First-principles data

compound  symmetry  system  functional  result  measured
BaBe2N2  No. 140  temperature: 300  PBEsol  lattice thermal conductivity along the most conductive direction at 300 K from the Boltzmann transport equation with PBEsol 15.16 W/m·K; lowest directional κL at 300 K from the PBEsol phonon Boltzmann transport equation 4.69 W/m·K; PBEsol-BTE phonon thermal conductivity anisotropy factor (maximum/minimum) at T = 300 K 3.23; average lattice thermal conductivity of the isotopically pure crystal at 300 K (BTE, PBEsol) 11.72 W/m·K; mean relative phonon linewidth at 300 K (BTE, PBEsol) 1.8 %; interband tunnelling share of κ_lat at 300 K (Boltzmann equation, PBEsol functional) 2 %  -
PdAu2O4  No. 65  temperature: 300  PBEsol  lattice thermal conductivity along the most conductive direction at 300 K from the Boltzmann transport equation with PBEsol 96.95 W/m·K; lowest directional lattice thermal conductivity at 300 K (PBEsol) 10.01 W/m·K; lattice thermal conductivity anisotropy ratio (max/min) at 300 K in PBEsol 9.7; average lattice thermal conductivity of the isotopically pure crystal at 300 K (BTE, PBEsol) 44.77 W/m·K; mean relative phonon linewidth at 300 K (BTE, PBEsol) 0.7 %; interband tunnelling share of κ_lat at 300 K (Boltzmann equation, PBEsol functional) 0.0 %  -
indium fluoride (InF3)  No. 167  temperature: 300  PBEsol  lattice thermal conductivity along the most conductive direction at 300 K from the Boltzmann transport equation with PBEsol 4.89 W/m·K; lowest directional lattice thermal conductivity at 300 K (PBEsol) 3.30 W/m·K; lattice thermal conductivity anisotropy ratio (max/min) at 300 K in PBEsol 1.5; average lattice thermal conductivity of the isotopically pure crystal at 300 K (BTE, PBEsol) 3.83 W/m·K; mean relative phonon linewidth at 300 K (BTE, PBEsol) 4.8 %; PBEsol BTE phonon MFP at 50% thermal conductivity accumulation at 300 K 12.3 nm  -
calcite-type indium borate  No. 167  temperature: 300  PBEsol  lattice thermal conductivity along the most conductive direction at 300 K from the Boltzmann transport equation with PBEsol 14.91 W/m·K; lowest directional κL at 300 K from the PBEsol phonon Boltzmann transport equation 14.36 W/m·K; PBEsol-BTE phonon thermal conductivity anisotropy factor (maximum/minimum) at T = 300 K 1.04; average lattice thermal conductivity of the isotopically pure crystal at 300 K (BTE, PBEsol) 14.85 W/m·K; average phonon broadening relative to frequency (PBEsol, T = 300 K) 1.1 %; interband tunnelling share of κ_lat at 300 K (Boltzmann equation, PBEsol functional) 2 %  -
alumotantite (aluminum tantalate)  -  temperature: 300, grain: 10  PBEsol  lattice thermal conductivity along the most conductive direction at 300 K from the Boltzmann transport equation with PBEsol 12.99 W/m·K; average lattice thermal conductivity of the isotopically pure crystal at 300 K (BTE, PBEsol) 10.60 W/m·K; relative contribution of four-phonon processes to the scattering of heat-carrying modes at 300 K, from the Boltzmann transport equation with the PBEsol functional 4 %; PBEsol BTE phonon MFP at 50% thermal conductivity accumulation at 300 K 47.8 nm; phonon thermal conductivity in the a direction at 300 K from the BTE with PBEsol force constants 12.99 W/m·K; κph,b (300 K, PBEsol BTE) 6.65 W/m·K  AlTaO4 (C2/m): thermal conductivity = 3.9 W/(m K) (polycrystal, 94.5% dense, 298 K, laser flash with DSC heat capacity)
beryllium oxide (BeO)  No. 216  temperature: 300  PBEsol  lattice thermal conductivity along the most conductive direction at 300 K from the Boltzmann transport equation with PBEsol 426.17 W/m·K; average lattice thermal conductivity of the isotopically pure crystal at 300 K (BTE, PBEsol) 434.37 W/m·K; relative contribution of four-phonon processes to the scattering of heat-carrying modes at 300 K, from the Boltzmann transport equation with the PBEsol functional 5 %; PBEsol BTE phonon MFP at 50% thermal conductivity accumulation at 300 K 106.1 nm; phonon thermal conductivity in the a direction at 300 K from the BTE with PBEsol force constants 426.17 W/m·K; κph,b (300 K, PBEsol BTE) 426.17 W/m·K  BeO (bromellite, P63mc): thermal conductivity = 370 W/(m K) (in the basal plane)
CeTh2O4S2  No. 139  temperature: 300  PBEsol  lattice thermal conductivity along the most conductive direction at 300 K from the Boltzmann transport equation with PBEsol 12.43 W/m·K; lowest directional lattice thermal conductivity at 300 K (PBEsol) 5.40 W/m·K; lattice thermal conductivity anisotropy ratio (max/min) at 300 K in PBEsol 2.3; average lattice thermal conductivity of the isotopically pure crystal at 300 K (BTE, PBEsol) 10.12 W/m·K; mean relative phonon linewidth at 300 K (BTE, PBEsol) 1.5 %; PBEsol BTE phonon MFP at 50% thermal conductivity accumulation at 300 K 44.8 nm  -
RbIrSeS  No. 156  temperature: 300  PBEsol  lattice thermal conductivity along the most conductive direction at 300 K from the Boltzmann transport equation with PBEsol 13.56 W/m·K; lowest directional lattice thermal conductivity at 300 K (PBEsol) 2.81 W/m·K; lattice thermal conductivity anisotropy ratio (max/min) at 300 K in PBEsol 4.8; average lattice thermal conductivity of the isotopically pure crystal at 300 K (BTE, PBEsol) 10.19 W/m·K; mean relative phonon linewidth at 300 K (BTE, PBEsol) 0.6 %; PBEsol BTE phonon MFP at 50% thermal conductivity accumulation at 300 K 35.3 nm  -
orthorhombic perovskite ErRhO3  -  temperature: 300  PBEsol  lattice thermal conductivity along the most conductive direction at 300 K from the Boltzmann transport equation with PBEsol 2.93 W/m·K; average lattice thermal conductivity of the isotopically pure crystal at 300 K (BTE, PBEsol) 2.64 W/m·K; relative contribution of four-phonon processes to the scattering of heat-carrying modes at 300 K, from the Boltzmann transport equation with the PBEsol functional 28 %; PBEsol BTE phonon MFP at 50% thermal conductivity accumulation at 300 K 3.6 nm  -
strontium uranate (SrUO4)  No. 65  temperature: 300  PBEsol  lattice thermal conductivity along the most conductive direction at 300 K from the Boltzmann transport equation with PBEsol 12.57 W/m·K; average lattice thermal conductivity of the isotopically pure crystal at 300 K (BTE, PBEsol) 7.59 W/m·K; relative contribution of four-phonon processes to the scattering of heat-carrying modes at 300 K, from the Boltzmann transport equation with the PBEsol functional 12 %; PBEsol BTE phonon MFP at 50% thermal conductivity accumulation at 300 K 19.1 nm  -
Ba2LaGaO5  No. 46  temperature: 300  PBEsol  lattice thermal conductivity along the most conductive direction at 300 K from the Boltzmann transport equation with PBEsol 1.31 W/m·K; average lattice thermal conductivity of the isotopically pure crystal at 300 K (BTE, PBEsol) 1.21 W/m·K; relative contribution of four-phonon processes to the scattering of heat-carrying modes at 300 K, from the Boltzmann transport equation with the PBEsol functional 13 %; PBEsol BTE phonon MFP at 50% thermal conductivity accumulation at 300 K 8.4 nm  -
rhombohedral lanthanum aluminate  No. 167  temperature: 300, grain: 20  PBEsol  lattice thermal conductivity along the most conductive direction at 300 K from the Boltzmann transport equation with PBEsol 9.31 W/m·K; average lattice thermal conductivity of the isotopically pure crystal at 300 K (BTE, PBEsol) 8.01 W/m·K; relative contribution of four-phonon processes to the scattering of heat-carrying modes at 300 K, from the Boltzmann transport equation with the PBEsol functional 11 %; PBEsol BTE phonon MFP at 50% thermal conductivity accumulation at 300 K 3.4 nm  -
anatase-type zirconia  -  temperature: 300  PBEsol  lattice thermal conductivity along the most conductive direction at 300 K from the Boltzmann transport equation with PBEsol 12.87 W/m·K; lowest directional lattice thermal conductivity at 300 K (PBEsol) 5.60 W/m·K; PBEsol-BTE phonon thermal conductivity anisotropy factor (maximum/minimum) at T = 300 K 2.28; average lattice thermal conductivity of the isotopically pure crystal at 300 K (BTE, PBEsol) 10.55 W/m·K; mean relative phonon linewidth at 300 K (BTE, PBEsol) 2.6 %; PBEsol BTE phonon MFP at 50% thermal conductivity accumulation at 300 K 16.0 nm  -